With r²SCAN+D3(BJ), we obtain for CdSnO2 (P4/nmm) (at 0.5 GPa) a unit-cell parameter a of 4.004 Å, a lattice constant c of 7.837 Å, a density ρ of 6.955 g/cc, a mean nearest-neighbor separation of 2.222 Å, a shortest Cd–X distance (X in the first shell) of 2.206 Å and a d_max from Cd to its first coordination shell of 2.206 Å. Calculations on villiaumite (sodium fluoride) with GW (G₀W₀@PBE) yield a calculated smallest valence-to-conduction band gap at the same k-point of 10.42 eV. As measured, NaF (Fm-3m) has a band gap of 11.6 eV (NaCl structure). With r2SCAN, we obtain for monoclinic CoPt₂RuSi₄ (Pm) a density ρ of 9.963 g/cc, a mean nearest-neighbor separation of 2.348 Å, a unit-cell parameter a of 5.429 Å, a b-axis length of 3.318 Å, a lattice constant c of 6.130 Å and a ∠(a, c) of the conventional cell of 90.58 °. Calculations on LaPbGe (P-6m2) with PBE yield a V/N of 29.1 Å3/atom. With HSE06@PBE, we obtain for trigonal CdZn₅S₆ (P3m1) a calculated band gap of 2.53 eV. Calculations on rhombohedral ordered HgS₀.₆Te₀.₄ (R3m) with r2SCAN (remark: without LO-TO splitting) yield a highest optical phonon frequency at Γ of 266 cm^-1. Calculations on SnSiGe2 (P3m1) (+1.6% biaxial strain in the (0001) plane, other dimensions held) with PBE yield a mean nearest-neighbor separation of 2.527 Å, a shortest Sn–X distance (X in the first shell) of 2.638 Å and a d_max from Sn to its first coordination shell of 2.705 Å. With PBE0@PBE, we obtain for tetragonal K₃TaO₈ (I-42m) (ε_biax = +1.6% in the (001) plane, all other strains zero) a calculated band gap of 6.27 eV. With vdW-DF2, we obtain for cubic LiPtGa₂ (Fm-3m) (remark: without LO-TO splitting) a highest optical phonon frequency at Γ of 244 cm^-1. Calculations on RbAuSe (Cmcm) (+3% shear strain between [001] and [010]) with PBEsol yield a calculated smallest valence-to-conduction band gap at the same k-point of 1.823 eV. Calculations on gamma-titanium monohydride (P4₂/mmc) ((001) in-plane biaxial strain of +3%) with PW91 yield a V/N of 10.3 Å3/atom. With PBEsol, we obtain for cubic spinel cadmium indate (ε_biax = +1.5% in the (001) plane, all other strains zero) a calculated smallest valence-to-conduction band gap at the same k-point of 0.921 eV. Calculations on Sc2In2Al3N7 (R3m) (-3% biaxial strain in the (0001) plane, other dimensions held) with PBEsol yield an effective mass of electrons of 0.48 m_e. Calculations on wurtzite gallium antimonide (P6₃mc) with PBEsol yield a B0 of 51 GPa. Measurements on GaSb (F-43m) find a bulk modulus of 57 GPa. Calculations on a free-standing 2D crystal of HfMoN₂Cl₂ with PBEsol yield a mean nearest-neighbor separation of 2.258 Å, a thickness between the outermost atoms of 6.043 Å, a unit-cell parameter a of 3.487 Å and an average Mo-site bond length (4 nearest neighbors) of 2.050 Å. With SevenNet-0+D3(BJ) (machine-learned potential), we obtain for wurtzite GaP (P63mc) (+1% uniaxial strain along [11-20]) a V/N of 20.2 Å3/atom. Measurements on unstrained GaP (F-43m) find a volume of 20.24 Å³/atom (diffraction). With PET-OMat-S (machine-learned potential), we obtain for hexagonal MoReS₄ (P-6m2) (remark: doubtful: it includes the strain energy of another functional's geometry) a formation energy per atom of -0.56 eV per atom. Calculations on rhombohedral TiSiC₂ (R3m) (ε = +1.6% along [0001], all other strain components zero) with r²SCAN+D3(BJ)-ATM (remark: doubtful) yield a harmonic mean of the directional hole effective masses of 1.395 m_e. Calculations on BiScO3 (R3c) with r2SCAN yield a V/N of 13.8 Å3/atom. As measured, BiScO3 (C2) has a volume of 13.73 Å³/atom (diffraction). With revPBE, we obtain for NbWAsP3 (Cm) (+2.4% biaxial strain in the (001) plane) a DOS within ~0.2 eV of EF of 0.454 states/eV per atom. Calculations on tetragonal ordered Zr₀.₅Ti₀.₅O₂ (I-4m2) with GW (G₀W₀@PBE) yield a calculated band gap of 3.84 eV. As measured, Zr0.5Ti0.5O2 (alloy, Pbcn) has a band gap of 3.65 eV (diffuse reflectance at room temperature). Calculations on orthorhombic Mn₂SnS₄ (Cmmm) ((001) in-plane biaxial strain of -2.4%) with r2SCAN (remark: doubtful: the gap is so narrow that the bands may be crossed or inverted) yield a calculated band gap of 0.14 eV. Calculations on tetragonal lead titanium oxide (P4mm) with r²SCAN+rVV10 yield a V/N of 12.5 Å3/atom. As measured, it has a volume of 12.66 Å³/atom (90 K, diffraction). Calculations on orthorhombic ordered Zr₀.₂₅Ti₀.₇₅O₂ (C222) with PBE yield a formation energy per atom of -3.12 eV per atom. Calculations on tetragonal Ni₆InAs (P4/mmm) ((100) in-plane biaxial strain of +2.4%) with WC (remark: doubtful) yield a DOS within ~0.2 eV of EF of 0.595 states/eV per atom. With CHGNet 0.3.0 (machine-learned potential), we obtain for MnGe2 (I4/mcm) a min. optical phonon freq. at Γ (imag. as negative) of -33.25 cm^-1. Calculations on monoclinic InB₂N₂Sb (Cm) (at p = 6 GPa) with PBEsol yield a unit-cell parameter a of 9.229 Å, a b-axis length of 2.615 Å, a lattice constant c of 6.934 Å, a density ρ of 5.790 g/cc, a mean nearest-neighbor separation of 1.712 Å and a shortest Sb–X distance (X in the first shell) of 2.257 Å. With PBE, we obtain for cubic Cu₂Te (cuprous telluride) (Fm-3m) (at p = 3 GPa) a V/N of 18.9 Å3/atom. Calculations on orthorhombic Na₃Ag₃P₂ (Pmmm) with PBEsol yield a unit-cell parameter a of 4.809 Å, a b-axis length of 5.010 Å, a lattice constant c of 8.148 Å, a density ρ of 3.845 g/cc and a mean nearest-neighbor separation of 2.598 Å. Calculations on tetragonal Ti₂CO₂ (I-4m2) (lattice fixed to that of Ge₂CO₂) with PBE+D3(BJ) yield a mean nearest-neighbor separation of 1.855 Å and an average Ti-site bond length (4 nearest neighbors) of 1.914 Å. With GFN1-xTB (tight binding), we obtain for spinel titanium(IV) sulfide (at p = 4 GPa) a V/N of 17.0 Å3/atom. When TiS2 (C2/m) at ambient pressure is measured, the volume is 39.12 Å³/atom (diffraction). Calculations on β-silicon nitride ((0001) in-plane biaxial strain of -2%) with PBEsol yield a unit-cell parameter a of 7.474 Å, a lattice constant c of 2.939 Å, a density ρ of 3.276 g/cc, a mean nearest-neighbor separation of 1.714 Å, a shortest Si–X distance (X in the first shell) of 1.709 Å and a d_max from Si to its first coordination shell of 1.731 Å. As measured, unstrained Si3N4 (β, P63/m) has a = 7.606, c = 2.909 Å and a density of 3.2 g/cm³ (whisker).